crystal & symmetry & case & functional & remark & result & experiment \\
\hline
Zr$_4$GaSi & - & (101) surface slab, thickness ≈ 8 Å, indices referred to the ordered cell, Al substituted for the outermost Ga & r2SCAN & - & density of states within about 0.2 eV of the Fermi energy 0.856 states/eV per atom & - \\
K2HfH6 & P-62m & (10-10) surface, 10.9 Å film & WC & - & IP 3.97 eV & - \\
ZrTaV$_4$ & F$\bar{4}$3m, cubic & Va$_{V}^{0}$ defect, calculated in a cell of 24 atoms & r2SCAN & - & density of states within about 0.4 eV of the Fermi energy 1.402 states/eV per atom & - \\
Sc2Se3 & R-3m & - & HSE06+D3 & - & a-axis length 3.856 Å; c 28.57 Å; crystal density 4.426 g/cc; mean nearest-neighbour (NN) spacing 2.645 Å; average interlayer spacing 9.522 Å & Sc2Se3 (Sc2S3 type, orthorhombic, Fddd): density = 4.55 g/cm³ (298 K) \\
Pb$_2$SnS$_3$ (100) & Pmmn, orthorhombic & film thickness 12.4 Å & PBEsol & - & theoretical smallest direct gap 0.722 eV & - \\
IrNi$_5$ (10$\bar{1}$0) & P$\bar{6}$2m, hexagonal & film thickness 3.8 Å & LDA & doubtful: it includes the strain energy of another functional's geometry & surface energy 3.07 J m⁻² & - \\
KCrS$_2$ & P$\bar{3}$m1, trigonal & - & HSE12 & - & largest local spin magnetic moment μ$_{spin}$ 3.109 Bohr magnetons & KCrS2 (R-3m): ordered moment = 3.04 μB (for Cr, by neutron scattering) \\
tetragonal rutile VO$_2$ & - & Se$_{O}$ defect, 25% Se doping & MS0 & - & density of states within about 0.4 eV of the Fermi energy 0.387 states/eV per atom; DOS spin polarization near E$_F$ 81.19 %; M$_{tot}$ per cell 2.25 Bohr magnetons; largest local spin magnetic moment μ$_{spin}$ 1.416 Bohr magnetons & - \\